Computed values

Task: estimate the PET-OMat-S (machine-learned potential) result for KNaBaSn in F-43m.
Answer: isotropic aggregate VP 2.815 km s⁻¹, polycrystalline transverse sound velocity 1.536 km s⁻¹ and elastic Debye temperature θD 153.4 K

Task: estimate the PBEsol result for BaAuGa3 in #107.
Answer: density of states within about 0.2 eV of the Fermi energy 0.418 states/eV per atom, shear modulus (VRH average) 32.03 GPa, E_VRH 82.48 GPa, second-order elastic constant C11 102.3 GPa, second-order elastic constant C12 34.87 GPa and second-order elastic constant C13 52.26 GPa

Q: What does rVV10 give for HfTiSe2Te2 in #10 (uniaxial strain ∥ [010]: +2%)?
A: The longest Hf bond length in the first coordination shell is 2.884 Å and the average Poisson strain is -0.691 %.

Q: What does PBEsol+DMFT give for LiNi2AsP in #63?
A: The maximum long-time d-shell magnetic moment in the paramagnetic phase is 0.072 μB, the largest instantaneous d-shell magnetic moment is 0.987 μB and the mass enhancement m*/m is 1.234.

Task: estimate the SevenNet-0 (machine-learned potential) result for Sc2GeSnO6 in R3 (remark: without LO-TO splitting).
Answer: top zone-centre optical mode 602 cm⁻¹

Task: estimate the r2SCAN result for Ge5Si2C in #156.
Answer: unit-cell edge length a 3.790 Å, unit-cell parameter c 12.43 Å, volumetric mass density 4.634 g/cm3 and average nearest-neighbor distance 2.231 Å

Q: What does r2SCANh give for K2AuCoO4 in #6?
A: The magnetic moment is 0.00 μ_B/atom.

Q: What does OFR2 give for TiSnTe6 in #6 (remark: doubtful: it includes the strain energy of another functional's geometry)?
A: The E_f is -0.22 eV per atom.

Q: What does MACE-MPA-0 (machine-learned potential) give for BaInAlGe2 in #156?
A: The lowest Γ-point phonon frequency excluding acoustic modes (imaginary reported as negative) is 52.63 cm⁻¹.

Q: What does r2SCAN+SOC give for LaAu2Zn2 in #139 (ε = +1.5% along [001], all other strain components zero)?
A: The density of states within about 0.2 eV of the Fermi energy is 0.568 states/eV per atom.

Task: estimate the LDA result for CaHAs in #62 (remark: without LO-TO splitting).
Answer: top zone-centre optical mode 1955 cm⁻¹

Q: What does B1WC give for Al8P5Sb3 in #6 ((010) plane strained biaxially by +0.75%)?
A: The calculated band-gap energy is 1.18 eV.

Task: estimate the HSE06 result for CaInSeS in R3m.
Answer: elastic Debye temperature θD 264.9 K

Q: What does r2SCAN give for Na2Fe2OS2 in #139?
A: The highest spin moment of any atom is 3.424 μB.

Task: estimate the r2SCAN result for lead hafnium oxide (PbHfO3) in #160.
Answer: volume 14.2 A^3/atom
In experiments on PbHfO3 (Pbam), the volume is 13.97 Å³/atom (diffraction).

Q: What does LDA give for La2ScSbTe6 in #8?
A: The volume is 33.8 A^3/atom.

Task: estimate the PBEsol result for La2TeS in #194 (remark: doubtful).
Answer: room-temperature resistivity 34.7 uOhm cm

Task: estimate the HSE12 result for PtS2 in Fd-3m.
Answer: calculated band-gap energy 2.38 eV
In the lab, PtS2 (P-3m1) shows a band gap of 0.95 eV (layer-type structure).

Q: What does HSE06 give for In3AlSe6 in #146 (+1.5% biaxial strain in (0001), no Poisson relaxation)?
A: The calculated band-gap energy is 0.27 eV.

Task: estimate the PET-OMat-S+D3(BJ) (machine-learned potential) result for K2SnCl2I4 in C2/m.
Answer: volume 36.1 A^3/atom

Q: What does r2SCAN give for NbAu2 in #191 (at p = 4 GPa) (remark: without LO-TO splitting)?
A: The top zone-centre optical mode is 178 cm⁻¹.

Q: What does r2SCAN give for Y2PdGe in Amm2?
A: The E_f is -0.99 eV per atom.

Task: estimate the HISS result for Mg3ZnO2S2 in #25.
Answer: ω_max(Γ) of the simulation cell 616.8 cm⁻¹

Task: estimate the PBEsol result for LaRh2Zn2B in #123.
Answer: calculated band-gap energy 0.00 eV